PBE+D3(BJ) predicts that ZnSiN2 (P3m1) has a volume per atom of 10.5 Å3/atom. PET-MAD-S 1.6 (machine-learned potential) predicts that InGaSb2 (P3m1) (remark: without LO-TO splitting) has a maximum zone-center phonon frequency (no LO-TO splitting) of 204 cm-1. GLLB-SC predicts that GaAlInB5N8 (Pm) (ε_biax = -0.75% in the (001) plane) has a directionally averaged hole effective mass (harmonic mean) of 1.040 m₀. hybrid DFT (HSE06) gives rock-salt AgBr a theoretical VBM–CBM gap of 2.03 eV. In experiments on AgBr (Fm-3m), the band gap is 2.69 eV (4.2 K, optical absorption). DFT (LDA) gives SnSiTe (P4/nmm) a DOS within ~0.2 eV of EF of 0.431 states/eV per atom. rev-vdW-DF2 gives BN (P-6m2) (ε_biax = +4.5% in the (0001) plane) a minimum optical phonon frequency ω_min at the Γ point (imaginary modes negative) of 57.22 cm-1. rev-vdW-DF2 predicts that Sn2AsBr (Amm2) ([100] axis strained uniaxially by -1.5%) has a volume per atom of 27.6 Å3/atom. BLYP gives an atomically thin sheet of TiSSe a DOS within ~0.2 eV of EF of 0.148 states/eV per atom. PET-OMat-S (machine-learned potential) gives Ti2Co2GeSi (P-6) (remark: without LO-TO splitting) a maximum zone-center phonon frequency (no LO-TO splitting) of 421 cm-1. LDA (VWN) gives Ge4SeS3 (Pm) a directionally averaged hole effective mass (harmonic mean) of 0.462 m₀. DFT-PBE gives Cd5S3Se2 (Cm) (+1.5% biaxial strain in the (001) plane) a volume per atom of 27.8 Å3/atom. GFN1-xTB (tight binding) predicts that SiC (Pmma) (remark: without LO-TO splitting) has a maximum zone-center phonon frequency (no LO-TO splitting) of 1036 cm-1. In experiments on SiC (3-layer polytype, F-43m), the highest zone-centre phonon is 795 cm⁻¹ (Raman). DFT-PBE predicts that ZrHfCu2 (Pmma) (in the ZrTiCu2 lattice) has an average nearest-neighbor distance of 2.603 angstrom and a mean distance d_avg of the 13 nearest atoms from the Hf site of 2.942 angstrom. DFT (r2SCAN) predicts that GePbCSn (P3m1) (at 4 GPa) has a DOS within ~0.2 eV of EF of 0.270 states/eV per atom. PBE0+D3(BJ)-ATM gives Na3AuI4 (R-3m) a theoretical VBM–CBM gap of 3.17 eV. DFT-PBE gives In (I4/mmm) (+3% biaxial strain in the (001) plane) a calculated density of 6.767 g/cm^3 and an average nearest-neighbor distance of 3.362 angstrom. As measured, unstrained In (face-centred tetragonal, I4/mmm) has a density of 7.31 g/cm³ (293 K). PET-OMat-S (machine-learned potential) gives InAuSb2 (R3m) a minimum optical phonon frequency ω_min at the Γ point (imaginary modes negative) of 26.79 cm-1. SCAN gives fluorite-type SnO2 a theoretical VBM–CBM gap of 0.60 eV. Experimentally, SnO2 (tetragonal) has a band gap of 3.6 eV (bulk value). DFT-PBEsol gives AlN (Fm-3m) (remark: without LO-TO splitting) a maximum zone-center phonon frequency (no LO-TO splitting) of 466 cm-1. Experiment gives AlN (F-43m) a highest zone-centre phonon of 646 cm⁻¹ (film, infrared spectroscopic ellipsometry). DFT-PBEsol gives Ti3C2Ge (P63/mmc) (+0.75% biaxial strain in the (0001) plane) an out-of-plane strain ε⊥ for the (0001) orientation of -0.418 %. DFT-PBE gives RuCo5 (P-3m1) (ε_biax = -3.6% in the (0001) plane) a unit cell dimension a of 2.475 angstrom, a unit cell dimension c of 24.74 angstrom, a calculated density of 10.02 g/cm^3, an average nearest-neighbor distance of 2.469 angstrom, a d_min(Ru–first shell) of 2.475 angstrom and a longest Ru bond length in the first coordination shell of 2.689 angstrom. DFT-PBE predicts that KFeTe2 (C2/c) (remark: doubtful: the gap is so narrow that the bands may be inverted) has a directionally averaged hole effective mass (harmonic mean) of 0.830 m₀. PET-MAD-S 1.6 (machine-learned potential) predicts that WAlN2 (P6_3/mmc) has an elastic stiffness coefficient c44 of 151.5 GPa. PET-OMat-S (machine-learned potential) gives WCoGe (P-62m) a volume per atom of 13.5 Å3/atom. rev-vdW-DF2 predicts that β-Y2Si2O7 (C2/m) (remark: doubtful) has a directionally averaged hole effective mass (harmonic mean) of 2.552 m₀. MACE-MPA-0 (machine-learned potential) gives Nb5Cu4Si4 (I4/m) (ε_biax = -0.5% in the (001) plane) a volume per atom of 14.4 Å3/atom. Experimentally, unstrained Nb5Cu4Si4 (I4/m) has a volume of 14.38 Å³/atom (diffraction). DFT-PBE predicts that CdS (P63mc) (+0.5% biaxial strain in the (10-10) plane) has a directionally averaged hole effective mass (harmonic mean) of 0.319 m₀, a total energy per atom referenced to zero strain of 0.197 meV atom⁻¹ and a ⟨σ∥⟩ (tension positive) of 0.390 GPa. Experimentally, unstrained CdS (wurtzite, zincblende) has a hole mass of 0.8 m_e (300 K). DFT (LDA) gives TaRuO4 (P21/c) (remark: doubtful: it includes the strain energy of another functional's geometry) a formation energy per atom of -2.39 eV atom⁻¹. GW (G0W0@PBE) gives InP (ε_biax = +0.5% in the (001) plane) a theoretical VBM–CBM gap of 0.96 eV. Experimentally, unstrained InP (zincblende, F-43m) has a band gap of 1.34 eV (300 K). LDA+SOC predicts that an atomically thin sheet of WMoTe4 (+2.4% in-plane biaxial strain) has a theoretical Eg^dir of 0.684 eV. r2SCAN+rVV10 gives 4H-ZnS a theoretical Eg^dir of 2.705 eV. Measurements on it find a band gap of 3.85 eV (4H). PET-OMat-S+D3(BJ) (machine-learned potential) gives ZrMo2O8 (P-3m1) (-1.5% biaxial strain in the (0001) plane) a total energy per atom referenced to zero strain of 2.514 meV atom⁻¹ and a ⟨σ∥⟩ (tension positive) of -1.629 GPa.